We ran PBEsol on Zn substituting for Ga (site 3 of 3) in InGa5P6 in Pmm2 (1 in 10) and found that its cell length a is 3.882 angstrom, its lattice parameter b is 11.73 angstrom, its lattice parameter c is 5.481 angstrom, its average nearest-neighbor distance at the 4-coordinate dopant site is 2.340 angstrom and its atomic volume change ΔΩ/Ω_0 is -0.344 %.
We ran r2SCAN on Pd9SrBa2 in C2/m and found that its cell length a is 9.564 angstrom, its lattice parameter b is 5.522 angstrom and its lattice parameter c is 9.648 angstrom.
When MgAgAs-type NiErSb is calculated with PBEsol, the cell length a is 6.251 angstrom. When it is measured, a = 6.271 Å (diffraction).
When Bi2PtSe in R-3m is calculated with r2SCAN, the cell length a is 4.011 angstrom, the lattice parameter c is 21.84 angstrom, the crystallographic density D_x is 11.33 g cm⁻³, the mean nearest-neighbour distance is 2.884 angstrom and the shortest interatomic distance is 2.818 angstrom.
We ran r2SCAN on Al2NiRhLa in P4/nmm and found that its cell length a is 4.296 angstrom, its lattice parameter c is 9.839 angstrom, its crystallographic density D_x is 6.481 g cm⁻³, its mean nearest-neighbour distance is 2.620 angstrom and its shortest interatomic distance is 2.462 angstrom.
We ran PBEsol on V2MgSe4 in C2/m and found that its cell length a is 13.83 angstrom, its lattice parameter b is 3.383 angstrom, its lattice parameter c is 6.006 angstrom, its crystallographic density D_x is 5.662 g cm⁻³, its mean nearest-neighbour distance is 2.508 angstrom and its lattice angle β of the conventional cell is 112.7 degrees.
When MgCa2O3 in P-3m1 is calculated with r2SCAN, the cell length a is 3.257 angstrom and the lattice parameter c is 8.000 angstrom.
When Bi substituting for Te (next to 1 In and 2 Sc) in ScInTe3 in Cc (1 in 18) is calculated with r2SCAN+rVV10, the cell length a is 4.281 angstrom, the lattice parameter b is 21.57 angstrom, the lattice parameter c is 7.109 angstrom, the average nearest-neighbor distance at the 3-coordinate dopant site is 2.921 angstrom and the atomic volume change ΔΩ/Ω_0 is -0.588 %.
When S substituting for O (next to 1 Hf and 1 Zr) in Ba3Hf2ZrO9 in P-3m1 (1 in 18) is calculated with r2SCAN, the cell length a is 5.973 angstrom, the lattice parameter c is 7.338 angstrom, the average nearest-neighbor distance at the 2-coordinate dopant site is 2.472 angstrom and the atomic volume change ΔΩ/Ω_0 is 3.519 %.
We ran r2SCAN on the Au_Mg defect (site 3 of 3) in In4Mg9 in I4/m (substituted fraction x = 1/27) and found that its cell length a is 11.34 angstrom, its lattice parameter c is 4.496 angstrom, its average nearest-neighbor distance at the 12-coordinate dopant site is 3.090 angstrom and its atomic volume change ΔΩ/Ω_0 is -1.223 %.
When Sc4Pd2AuIn in R-3m is calculated with r2SCAN, the cell length a is 4.777 angstrom, the lattice parameter c is 23.54 angstrom, the crystallographic density D_x is 7.545 g cm⁻³, the mean nearest-neighbour distance is 2.863 angstrom and the shortest interatomic distance is 2.822 angstrom.
When GeTe2 in P-3m1 is calculated with r2SCAN+rVV10, the cell length a is 4.165 angstrom, the lattice parameter c is 5.433 angstrom, the crystallographic density D_x is 6.669 g cm⁻³, the mean nearest-neighbour distance is 2.896 angstrom and the average distance d_avg from Ge to the 6 nearest atoms is 2.896 angstrom.